When hexagonal Ba2Al (#189) is calculated with MS-B86bl, the density of states within about 0.4 eV of the Fermi level is 1.147 states/eV per atom.
We ran GGA-PBEsol on a neutral Se vacancy (site 1 of 2) in Zn8S4Se3Te (Pmm2) (32-atom cell, from the pure elements) and found that its formation energy is 3.32 eV.
When a Hg atom occupying an In lattice site (HgIn) (3-fold site) in orthorhombic IrIn3 (#63) (1 out of 18) is calculated with r²SCAN, the density of states within about 0.4 eV of the Fermi level is 0.371 states/eV per atom.
When columbite TiO2(110) (10.5 Å thick layer) is calculated with vdW-DF3-opt1, the ionization energy is 7.45 eV. In the lab, TiO2 (P42/mnm) shows an ionisation energy of 8.2 eV ((110) face).
When orthorhombic NbRu4CuAl4 (#38) is calculated with GGA-PBEsol, the volume is 13.6 Å³/atom.
When tetragonal Cs2AgCl7(010) (#139) (3.8 Å thick layer) is calculated with GGA-PBEsol, the surface energy is 0.12 J/m2.
We ran HSE on Ta2V3Mo (R-3m) and found that its density of states within about 0.4 eV of the Fermi level is 0.452 states/eV per atom.
We ran r²SCAN on tetragonal CeOs2Si2 (#139) and found that its lattice constant a is 4.196 Å, its lattice constant c is 9.690 Å, its density is 11.22 g/cm³, its mean distance to the nearest neighbour is 2.557 Å and its shortest distance between two atoms is 2.395 Å. Measurements on CeOs2Si2 (I4/mmm) find a = 4.162, c = 9.848 Å (structure refinement).
We ran vdW-DF2 on a two-dimensional (2D) nanosheet of monoclinic AgSeO3 (#11) (layer number N = 1) and found that its density of states within about 0.2 eV of the Fermi level is 0.598 states/eV per atom.
We ran r2SCAN+D3(BJ) on monoclinic TaMoS2Se2 (#10) and found that its volume is 20.0 Å³/atom.
We ran HSE06@PBE on an Ag atom occupying a Zn lattice site (AgZn) in trigonal Mg2ZnO3 (#164) (1 out of 4) and found that its theoretical widest gap near the Fermi level is 1.627 eV, its theoretical gap between filled and empty levels is 1.399 eV, its net spin moment of the cell is 1 μB and its largest spin moment on one atom is 0.439 μB.
When PtTe2 (P63mc) is calculated with LDA (remark: doubtful: it includes the strain energy of another functional's geometry), the formation energy is -0.38 eV/atom. Measurements on PtTe2 (P-3m1) find a formation enthalpy of -14 kcal/mol, or -0.202 eV/atom (298 K).
When a Bi atom occupying a S lattice site (BiS) (site 4 of 5) in monoclinic MgZn7S5Te3 (#8) (1 out of 10) is calculated with LDA (remark: doubtful: the moment doesn't fit the electron count, so bands are partly filled on this k-mesh), the net spin moment of the cell is 0.772 μB and the largest spin moment on one atom is 0.348 μB.
When B11 TiAg(101) (#129) (8.1 Å thick layer) is calculated with LDA, the surface energy is 2.21 J/m2.
We ran HSE on trigonal Sn2GeSe3(11-20) (#156) (4.1 Å thick layer) and found that its ionization energy is 5.14 eV.
We ran GGA-PBEsol on monoclinic Mg2GeSi2O8 (#12) and found that its formation energy is -2.56 eV/atom.